r²SCAN gives SC16 GaAs a calculated Vickers hardness (empirical relation) of 7.935 GPa, a longitudinal acoustic velocity (polycrystalline average) of 4.967 km s⁻¹, a polycrystalline transverse sound velocity of 3.038 km s⁻¹ and a Debye characteristic temperature from elastic data of 361.4 K. Experiment gives GaAs (F-43m) a Vickers hardness of 6.8 GPa (load 0.5 N, 295 K), a longitudinal speed of sound of 5.09 km/s (298 K) and a transverse speed of sound of 3.35 km/s (single crystal, 300 K, piezoelectrically active shear mode). Experiment gives GaAs (zinc blende, F-43m) a Debye temperature of 360 K (calorimetric).